GGA-PBE predicts that hcp Rb [P6_3/mmc] has a minimum optical phonon frequency ω_min at the Γ point (imaginary modes negative) of 19.09 cm^-1.

PET-OMat-S (machine-learned potential) gives rock-salt InN [Fm-3m] (at 3 GPa) a volume per atom of 12.8 Å³/atom. Experiment gives InN (P63mc) at ambient pressure a volume of 15.39 Å³/atom (diffraction).

WC predicts that orthorhombic ordered Zr0.25Ti0.75Si [Pmmm] has a volume per atom of 15.2 Å³/atom.

MACE-MPA-0 (machine-learned potential) predicts that trigonal ordered In1.5Al1.5NAs2 [P3m1] has a minimum optical phonon frequency ω_min at the Γ point (imaginary modes negative) of 30.51 cm^-1.

GGA-PBEsol predicts that monoclinic Mn5O8 [C2/m] (biaxial ε_∥ = +2%, (001) plane) (remark: doubtful: this method may have relaxed the cell to another structure than the given one) has a distance from manganese to the furthest atom in its first coordination sphere of 2.114 Å and an out-of-plane strain normal to (001) of -1.585 %.

GGA-PBE gives LaNi4C [P6/mmm] a formation energy of -0.20 eV atom⁻¹.

revPBE gives rorisite (CaFCl) a computed E_g^dir of 5.787 eV.

HSE06@PBE predicts that a freestanding sheet of Sb2S3 has a computed band-gap energy of 1.15 eV.

LDA gives Ga2Al2P3As [Pm] (+3.6% biaxial strain in the (100) plane, other dimensions held) a reciprocal of the direction-averaged inverse hole effective mass of 0.198 mₑ.

r²SCAN+rVV10 predicts that alpha-HgI2 [P4_2/nmc] (under biaxial strain of +2.4% in the (001) plane, other dimensions fixed) has a computed band-gap energy of 1.36 eV. As measured, unstrained HgI2 (P42/nmc) has a band gap of 2.15 eV (298 K, direct).

GGA-PBE predicts that tetragonal LaPrV2O6 [P4/mmm] has a formation energy of -2.84 eV atom⁻¹.

r²SCAN+D3(BJ) gives α-AsS a volume per atom of 24.9 Å³/atom. In experiments on it, the volume is 25.09 Å³/atom (diffraction).